Simulation summary

compound & space group & experimental value & functional & remark & volume per atom [Å3/atom] \\
\hline
HfO2 & Pmn21 & HfO2 (P21/c): volume = 11.53 Å³/atom (diffraction) & HSE & - & 10.9 \\
monoclinic Pt3Si & - & - & GGA-PBEsol & - & 14.6 \\
AuAgIn & P4/nmm & - & r²SCAN & - & 19.3 \\
Y2RuIn3 & P63/mmc & - & GGA-PBEsol & - & 21.8 \\
Cd3ZnS3Te & Cm & - & HSE & - & 26.3 \\
KCrO2 & P63/mmc & KCrO2 (R-3m): volume = 11.97 Å³/atom (diffraction) & MACE-MPA-0 (machine-learned potential) & not the ground state & 12.8 \\
LaLuCr2CSi2 & Cmcm & - & PET-OMat-S (machine-learned potential) & - & 17.6 \\
Ba2UMnS2O4 & I4/mmm & - & GGA-PBEsol & - & 18.5 \\
TaNbNi2 & Imma & - & r²SCAN+rVV10 & - & 14.2 \\
rock-salt ZnS & Fm-3m & ZnS (10-layer polytype, P63mc): volume = 19.76 Å³/atom (diffraction) & r²SCAN & - & 16.2 \\
HfTa4Nb5 & P4/mmm & - & PET-OMAD-S (machine-learned potential) & - & 17.9 \\
MnCrIr6 & P-6m2 & - & SevenNet-0 (machine-learned potential) & - & 13.8 \\
YSc2N3 & P4/nmm & - & GGA-PBEsol & - & 12.3 \\
Cu8Ti3 & C2/m & - & EAM (force field) & - & 13.6 \\
DyY3Ni2Ge6 & P6/mmm & - & MACE-MPA-0 (machine-learned potential) & - & 19.9 \\
Nb3Cr & Fm-3m & - & GGA-PBEsol & - & 15.9 \\
RhGaSe3 & P21/m & - & rVV10 & - & 23.5 \\
YMoN3 & Ama2 & - & HSE & - & 14.5 \\
Sc6RuIr4 & Immm & - & BEEF-vdW & - & 18.2 \\
Cu3CoSe4 & P-43m & - & MACE-MPA-0 (machine-learned potential) & - & 21.9 \\
WCr3 & Fm-3m & - & GGA-PBEsol & - & 12.4 \\
ZrTiCoGe & Pmc21 & - & r²SCAN & - & 16.3 \\
MgHg3SeTe3 & P1 & - & PET-MAD-S 1.6+D3(BJ) (machine-learned potential) & - & 33.0 \\
Ca8BiSbTe4Br2 & C222 & - & WC & - & 30.9 \\